Calculated properties

Within DFT (PBEsol), PtCo$_{7}$Ge$_{7}$Si (Cm) is found to have a density of electronic states g(E) within roughly 0.4 eV on either side of the Fermi level of 0.579 states/eV per atom.
CuCrO$_{2}$F$_{2}$ (P2$_{1}$/m) was studied in PBE+U, where its maximum atom-resolved spin moment equals 2.240 μB.
Rb3K3Au2O2 (P-4m2) (+1.2% uniaxial strain along [110]) was studied in DFT (PBE), where its average strain perpendicular to the loading direction equals -0.316 %.
Within SevenNet-0 (machine-learned potential), ordered Ga$_{0.6}$Al$_{0.4}$Sb (Imm2) is found to have a V/N of 30.2 Å³ per atom.
Within DFT (r2SCAN), CrMn2GaN (P4/mmm) (-3% biaxial strain in the (001) plane) is found to have a density of electronic states g(E) within roughly 0.2 eV on either side of the Fermi level of 0.580 states/eV per atom, a degree of spin polarisation around E$_{F}$ of -25.36 % and a maximum atom-resolved spin moment of 2.544 μB.
Within DFT (PBEsol), Pd$_{2}$Si (P6$_{3}$/mmc) is found to have a formation energy per atom of -0.58 eV per atom. In experiments on Pd2Si (P-62m), the formation enthalpy is -240 kJ/mol (298 K).
Within PET-OMAD-S (machine-learned potential), ordered Ge$_{0.1}$Si$_{0.9}$ (Imm2) is found to have a V/N of 20.3 Å³ per atom.
ordered Sn$_{0.75}$Si$_{0.25}$O$_{2}$ (Immm) was studied in DFT (PBEsol), where its electron band mass equals 0.22 m₀.
Within PBEsol0, Ge$_{13}$Si (R3m) (under biaxial strain of +3% in the (10-10) plane) is found to have a theoretical lowest direct bandgap of 0.722 eV.
TiO$_{2}$(B) (under biaxial strain of +2.4% in the (001) plane) was studied in DFT (PBEsol), where its distance from Ti to its farthest first-shell neighbor equals 2.147 Å and its ε$_{zz}$ (z normal to the (001) plane) equals -1.702 %.
Within DFT (r2SCAN), K$_{3}$CuO$_{2}$ (Pn-3m) (at 4 GPa) (remark: doubtful: the gap is so narrow that the bands may be crossed or inverted) is found to have a theoretical lowest direct bandgap of 0.053 eV.
Within DFT-LDA, zinc-blende InN (remark: without LO-TO splitting) is found to have a highest-frequency Γ mode without LO–TO splitting of 468 1/cm. Experimentally, InN (F-43m) has a highest zone-centre phonon of 457 cm⁻¹ (film, Raman scattering).
Within PBE+D3(BJ), ordered MoSe$_{1.5}$Te$_{0.5}$ (P3m1) (remark: without LO-TO splitting) is found to have a highest-frequency Γ mode without LO–TO splitting of 343 1/cm.
Within r2SCAN+rVV10, ordered Sc$_{0.5}$Al$_{1.5}$BN$_{3}$ (P3m1) is found to have a theoretical energy gap of 2.91 eV.
Si6GeC5 (P31m) was studied in PET-OMat-S (machine-learned potential), where its V/N equals 11.9 Å³ per atom.
Within DFT-LDA, GaAl$_{2}$SbAs$_{2}$ (I-4m2) (at 6 GPa) is found to have a hole effective mass m$_{h}$* harmonically averaged over directions of 0.193 m₀.
ZrSiO$_{4}$ (F-43m) was studied in DFT (PBE), where its length of lattice vector a equals 8.293 Å, its ρ$_{calc}$ equals 2.135 g/cm^3 and its ⟨d$_{NN}$⟩ equals 1.689 Å. As measured, ZrSiO4 (zircon, I41/amd) has a density of 4.7 g/cm³ (298 K).
Within PW91, Au (Fm-3m) (at 2 GPa) is found to have a V/N of 18.0 Å³ per atom. As measured, Au (Fm-3m) at ambient pressure has a volume of 16.96 Å³/atom (diffraction).
Within DFT (PBEsol), YAlO$_{3}$ (Imma) (under biaxial strain of +1% in the (001) plane) is found to have an energy difference ΔE with respect to the unstrained lattice of 2.161 meV per atom and a half-trace of the in-plane stress tensor (compression negative) of 3.518 GPa.
wurtzite BN (+1.2% uniaxial deformation along [1-100]) was studied in GFN1-xTB (tight binding), where its electron band mass equals 1.09 m₀.
MgSnO$_{2}$ (P4mm) was studied in PBE+D3(BJ), where its total energy with respect to the Imma-ordered phase equals 24.34 meV per atom.
Within DFT (PBEsol), Lu$_{4}$PdGe$_{8}$ (Pmm2) (at 2.5 GPa) is found to have a V/N of 18.5 Å³ per atom.
Within DFT (PBE), C15 YIr2 (Fd-3m) (+1% biaxial strain in the (001) plane) is found to have a density of electronic states g(E) within roughly 0.2 eV on either side of the Fermi level of 0.608 states/eV per atom.
Within SevenNet-l3i5 (machine-learned potential), Mn$_{6}$AlSi (Pm-3) is found to have a formation energy per atom of -0.31 eV per atom.
Within PET-MAD-S 1.6 (machine-learned potential), Ga3PAs2 (P3m1) (on the lattice of In3PAs2) is found to have an elastic stiffness coefficient c$_{44}$ of 30.29 GPa, a Poisson's ratio (Voigt–Reuss–Hill average) of 0.050, a longitudinal acoustic velocity (polycrystalline average) of 4.141 km s⁻¹, an aggregate shear-wave velocity V$_{S}$ of 2.850 km s⁻¹ and a θ$_{D}$^el of 306.0 K.
AsI$_{3}$ (R-3) (at 0.5 GPa) was studied in r2SCAN+D3(BJ) (remark: doubtful), where its ⟨d$_{NN}$⟩ equals 2.726 Å, its shortest center-to-vertex distance in the As coordination polyhedron equals 2.726 Å, its distance from As to its farthest first-shell neighbor equals 3.043 Å and its dilatation ΔV/V equals -5.478 %.
Within DFT (PBE), ZnSiN$_{2}$ (P3m1) (at 1.5 GPa) is found to have a theoretical energy gap of 0.66 eV.
Within MEAM (force field), Fe7Co5Ni2 (Cmmm) (+2.25% shear strain between [100] and [001]) is found to have an energy difference ΔE with respect to the unstrained lattice of 2.715 meV per atom and a stress in shear of 3.321 GPa.
TaSb$_{2}$VO$_{10}$ (Amm2) (under biaxial strain of +2.25% in the (010) plane) was studied in DFT (PBEsol) (remark: doubtful: the differences between the cells may be largely numerical noise or rounding), where its electron band mass equals 0.47 m₀.
Within DFT (PBE), Cu$_{5}$Ni (P-6m2) is found to have a V/N of 11.8 Å³ per atom.
A 2D sheet of ordered GeS$_{0.25}$Se$_{0.25}$Te$_{0.5}$ (+3.2% equibiaxial in-plane strain) was studied in HSE06@PBE, where its E$_{vac}$ − E$_{CBM}$ equals 3.68 eV.
Within DFT (r2SCAN), K$_{2}$Ag$_{4}$Fe$_{2}$O$_{5}$ (P2$_{1}$/c) is found to have a magnetization M of 0.00 μB per atom.